| formula | space group | case | theory | remark | result | experiment |
|---|---|---|---|---|---|---|
| Ba6SbB3S12 | P2_1/c, No. 14 | - | LAK | - | a-axis lattice constant 13.130 angstrom; b lattice parameter 21.406 angstrom; c-axis length 8.645 angstrom; crystallographic angle β 102.23 deg | - |
| BaGd2ZnO5 | Pnma, No. 62 | - | DFT (PBE) | - | a-axis lattice constant 12.551 angstrom; b lattice parameter 5.805 angstrom; c-axis length 7.218 angstrom | a = 12.497, b = 5.776, c = 7.16 Å (diffraction, on the paper's own axes) |
| InI | Cmcm | on the r2SCAN+rVV10 structure | HSE06 hybrid DFT | - | calculated min. direct gap 1.60 eV | - |
| antifluorite Mg2Pb | - | at the r2SCAN geometry | G₀W₀@r²SCAN | - | calculated min. direct gap 0.77 eV | - |
| orthorhombic EuMnO3 | - | - | AM05 | - | magnetization M 0.64 μB per atom | - |
| La3Te4 | I-43d, No. 220 | - | AM05 | - | a-axis lattice constant 9.537 angstrom | a = 9.628 Å (diffraction) |
| A15 Cr3Si | - | - | r2SCAN meta-GGA | - | G_iso 160 GPa; aggregate Young's modulus 352 GPa; Poisson's ratio (polycrystalline average) 0.0999; elastic stiffness constant C11 384 GPa; elastic stiffness constant C12 28.0 GPa; elastic stiffness constant C13 28.0 GPa | shear modulus = 137 GPa, Young's modulus = 350 GPa, Poisson's ratio = 0.286, C11 = 416 GPa, C12 = 98.7 GPa |
| alpha-MoO3 | Pnma, No. 62 | - | r²SCAN+rVV10 | - | ω_max(Γ) with LO-TO splitting 1061 1/cm | - |
| Ag2MoO4 | Fd-3m | - | PET-OMat, harmonic, on a structure that the potential relaxed and DFT didn't | without LO-TO splitting | highest phonon wavenumber at q = 0 (without LO–TO splitting) 789 1/cm | highest zone-centre phonon = 872 cm⁻¹ (powder, 295 K, micro-Raman) |
| cubic AlSb | - | - | DFT-LDA | - | total (electronic + ionic) dielectric constant 13.1 | static permittivity = 11 (zincblende) |
| hexagonal Ti5Si3 | - | - | optB88-vdW | - | formation energy per atom -0.72 eV/atom | formation enthalpy = -0.7502 eV/atom (298 K) |
| spinel Co3O4 | - | - | DFT-LDA | - | calculated VBM–CBM gap 0.06 eV | - |
| Pb2VO2(SeO3)2Cl | P2_1, No. 4 | - | vdW-DF2 | - | volume 17.1 Å³/atom | volume = 15.75 Å³/atom (293 K, diffraction) |
| Pb3(B3O7)(NO3) | Pnma | on the r2SCAN structure | HISS | - | calculated VBM–CBM gap 5.02 eV | - |
| B2 TiRu | Pm-3m, No. 221 | - | rev-vdW-DF2 | - | formation energy per atom -0.76 eV/atom | formation enthalpy = -154 kJ/mol (by calorimetry) |
| Li(H2SeO3)(HSeO3) | Pc, No. 7 | at the r2SCAN geometry | G₀W₀@r²SCAN, plus r²SCAN's shift by spin-orbit coupling | - | calculated VBM–CBM gap 7.29 eV | optical gap = 4.9 eV (single crystal, 293 K, optical absorption edge) |
| rock-salt LaSb | Fm-3m | - | r²SCANh | - | a-axis lattice constant 6.558 angstrom | a = 6.488 Å (NaCl type) |
| Mn3Sn | P6_3/mmc, No. 194 | - | BEEF-vdW | - | formation energy per atom 0.05 eV/atom | - |
| trigonal Cs3Bi2Br9 | - | - | vdW-DF3-opt2 | - | calculated VBM–CBM gap 2.34 eV | optical gap = 2.46 eV (layered vacancy-ordered perovskite, powder, UV-vis reflectance) |
| A15 Nb3Ge | - | - | BLYP | - | a-axis lattice constant 5.237 angstrom | a = 5.174 Å (A15) |
| perovskite KNiF3 | Pm-3m | - | PBE+D3 | - | elastic stiffness constant C33 150 GPa; elastic stiffness constant C44 34.3 GPa; elastic stiffness constant C66 34.3 GPa | - |
| defect chalcopyrite HgIn2Te4 | - | - | DFT-LDA | - | a-axis lattice constant 6.152 angstrom; c-axis length 12.261 angstrom | a = 6.18, c = 12.3 Å |
| Ba3Ho2P4S16 | Pbcn, No. 60 | at the r2SCAN geometry | HSE06 hybrid DFT | 4f levels left out | calculated VBM–CBM gap 3.40 eV | - |
| PbCu2O2 | C2/c | - | PBE0 | - | calculated VBM–CBM gap 2.51 eV | band gap = 1.7 eV (powder, optical measurement) |
| CePt | Cmcm, No. 63 | - | LAK | - | formation energy per atom -1.33 eV/atom | formation enthalpy = -207.6 kJ/mol (298 K, high temperature calorimetry) |
| Ba | Im-3m | - | optB86b-vdW | - | P-wave velocity 2.13 km/s; transverse elastic wave velocity 1.26 km/s; Debye temperature θD 102 K | longitudinal speed of sound = 2080 m/s (295 K), transverse speed of sound = 1160 m/s (W type (bcc)), Debye temperature = 110 K (bcc) |
| 1T-SnS2 | - | - | rVV10, under hydrostatic pressure | - | K0 30 GPa | bulk modulus = 27.9 GPa |
| LuFe2O4 | R-3m, No. 166 | - | MS2 | - | spin moment at the Fe site 3.49 μB | - |
| L12 Cu3Au | Pm-3m, No. 221 | - | PBE0 | - | volume 13.4 Å³/atom | volume = 13.08 Å³/atom (diffraction) |
| Sr2InNbO6 | P21/c | - | r2SCAN meta-GGA | of the electrons alone, at long wavelengths | birefringence Δn 0.00898 | - |
| Bi3O4Cl | C2/c, No. 15 | - | AM05 | - | calculated VBM–CBM gap 2.43 eV | optical gap = 2.79 eV (at an unstated temperature, on a powder) |
| Tm2CdS4 | Fd-3m | - | r²SCAN+rVV10 | - | volume 24.2 Å³/atom | - |